Computed values

We ran HSE on Al2 Co2 Cu1 in No. 8 and found that its calculated band gap is 0.0 eV.
When Al3 As1 P1 Sb1 in No. 21 (-3% strain along [010], no Poisson relaxation) is calculated with optB88-vdW, the calculated band gap is 1.0 eV.
We ran rev-vdW-DF2 on Cl3 Pb1 in No. 225 and found that its calculated band gap is 0.5 eV.
When Al4 S1 Sb4 Zn1 in No. 160 (strained +2.25% in shear between [0001] and [1-100]) is calculated with r2SCAN+D3(BJ)-ATM, the calculated band gap is 0.7 eV.
When B2 Fe1 Ni3 in No. 42 is calculated with r2SCAN-L (remark: not the ground state), the calculated band gap is 0.0 eV.
In experiments on unstrained As2 Nb1 (C2/m), the band gap is 0 eV (a metal, no gap). When As2 Nb1 in No. 12 (+1.5% equibiaxial strain in (001)) is calculated with r2SCANh+SOC (remark: doubtful), the calculated band gap is 0.1 eV.
When Nb1 O8 V1 Y2 in No. 119 is calculated with WC, the calculated band gap is 3.3 eV.
When Al2C3 in C2/m is calculated with DFT-LDA, the calculated band gap is 0.0 eV.
When Ba2InPO6 in Fm-3m is calculated with HISS+SOC, the calculated band gap is 3.6 eV.
We ran HISS on CuNiSb2 in P-3m1 and found that its calculated band gap is 0.0 eV.
When Al3 Lu1 Pt2 in No. 191 is calculated with SOGGA, the calculated band gap is 0.0 eV.
When gittinsite (CaZrSi2O7) is calculated with DFT-LDA, the calculated band gap is 4.7 eV.
We ran HSE on La3 O12 Ta2 Y2 in No. 8 (remark: doubtful: a missing or small moment may come from starting with too little spin, or none) and found that its calculated band gap is 0.0 eV.
When PbCd4SeTe4 in I4/mmm (on the lattice of PbSn4SeTe4) is calculated with rev-vdW-DF2, the calculated band gap is 0.0 eV.
We ran HSE on C1 Mg1 N2 in No. 166 and found that its calculated band gap is 5.1 eV.
When B1 Bi1 S4 Sr1 in No. 12 (+2.4% equibiaxial strain in (100)) is calculated with r2SCAN+D3(BJ)-ATM, the calculated band gap is 2.2 eV.
As measured, Al1 Zr3 (Pm-3m) has a band gap of 0 eV (a metal, no gap). When Al1 Zr3 in No. 59 is calculated with r2SCAN+D3(BJ), the calculated band gap is 0.0 eV.
When MgY2O4 in Fd-3m is calculated with DD-RSH-CAM+SOC, the calculated band gap is 7.2 eV.
We ran r2SCAN+SOC on Ir3Ga2Al in P4/mmm and found that its calculated band gap is 0.0 eV.
We ran HSE12 on Al1 Ru1 Ti1 in No. 107 (strained +6.75% in shear between [110] and [001]) and found that its calculated band gap is 0.0 eV.
We ran GGA-PBEsol on TiPb in Cmcm and found that its calculated band gap is 0.0 eV.
When Co1 La1 Zn1 in No. 187 is calculated with r2SCAN+SOC, the calculated band gap is 0.0 eV.
We ran TPSS on TaWMo2As4 in Amm2 and found that its calculated band gap is 0.0 eV.
Experiment gives unstrained S2 Sn1 (hexagonal, P-3m1) a band gap of 2.3 eV. When S2 Sn1 in No. 58 (keeping the PbS2 lattice) is calculated with r2SCAN50, the calculated band gap is 2.7 eV.
We ran HSEsol on Ge1 K1 Sb1 in No. 186 and found that its calculated band gap is 0.7 eV.
When Ir1 Nb5 in No. 65 (keeping the V5Ir lattice) is calculated with HSE, the calculated band gap is 0.0 eV.
When Ru2 Si1 in No. 189 (keeping the Co2Si lattice) is calculated with revTPSS, the calculated band gap is 0.0 eV.
We ran TPSSh on Al1 As6 In5 in No. 115 (keeping the In5AlP6 lattice) and found that its calculated band gap is 1.2 eV.
We ran HISS on Ag1 Cu1 Ru1 Ta1 in No. 47 and found that its calculated band gap is 0.0 eV.
When Ca1 O6 Sc2 Zr1 in No. 148 is calculated with HISS, the calculated band gap is 6.8 eV.
We ran r²SCAN on Cd1 Li2 Mg1 Sb2 in No. 115 and found that its calculated band gap is 1.4 eV.
When NbTa5 in Cmmm is calculated with HSE, the calculated band gap is 0.0 eV.